BaSc2Si3O10 (P21/m): theory against experiment

Volume: measured: 12.37 Å³/atom (diffraction) | calculated: r2SCAN meta-GGA 12.44 Å³/atom